Task: estimate the MACE-MPA-0 (machine-learned potential) result for TaNO [C2/m].
Answer: energy of formation -2.0 eV/atom

Task: estimate the GGA-PBEsol result for monoclinic Al₂CoNi [No. 4].
Answer: energy of formation -0.5 eV/atom

Q: What does GGA-PBE give for rhombohedral CSiSn₂ [No. 160] (remark: doubtful: it includes the strain energy of another functional's geometry)?
A: The energy of formation is 0.6 eV/atom.

Task: estimate the SevenNet-0 (machine-learned potential) result for monoclinic GeN₂OSi [No. 8].
Answer: energy of formation -1.1 eV/atom

Task: estimate the LAK result for tetragonal Cl₂ILi₃ [No. 139] (remark: doubtful: it includes the strain energy of another functional's geometry).
Answer: energy of formation -1.8 eV/atom

Task: estimate the SevenNet-l3i5 (machine-learned potential) result for Ta3Nb2C5 [C2/m].
Answer: energy of formation -0.6 eV/atom

Q: What does GGA-PBEsol give for orthorhombic Pd₃Rb₂Se₄ [No. 70]?
A: The energy of formation is -0.7 eV/atom.

Task: estimate the PBEsol+D3(BJ) result for trigonal Ge₆SiSn₅ [No. 156].
Answer: energy of formation 0.1 eV/atom

Q: What does GGA-PBEsol give for monoclinic NaSn₂ [No. 12]?
A: The energy of formation is -0.2 eV/atom.
Measurements on NaSn2 (C2/m) find a formation enthalpy of -62.75 kJ/mol, or -0.2168 eV/atom (298 K, acid solution calorimetry).

Task: estimate the GGA-PBE result for tetragonal chromium disulfide (CrS₂) [No. 122].
Answer: energy of formation -0.4 eV/atom

Q: What does PET-OMAD-S (machine-learned potential) give for δ′-NbN [P63/mmc]?
A: The energy of formation is -1.3 eV/atom.
When NbN (phase not stated) is measured, the formation enthalpy is -236.4 kJ/mol (298.15 K).

Q: What does r2SCAN+D3(BJ) give for Pt3TeSe5 [P3m1]?
A: The energy of formation is -0.4 eV/atom.

Q: What does LAK give for orthorhombic Co₅Fe₃ [No. 38] (remark: doubtful: it includes the strain energy of another functional's geometry)?
A: The energy of formation is 0.1 eV/atom.

Task: estimate the r²SCAN result for rhombohedral Bi₂Nb₃Ti₃ [No. 155] (remark: doubtful: it includes the strain energy of another functional's geometry).
Answer: energy of formation -0.1 eV/atom

Q: What does PET-OMAD-S (machine-learned potential) give for CaReH9 [P63/mmc]?
A: The energy of formation is -0.3 eV/atom.

Task: estimate the PET-MAD-S 1.6 (machine-learned potential) result for SnGe4Se2Te3 [Cm].
Answer: energy of formation -0.1 eV/atom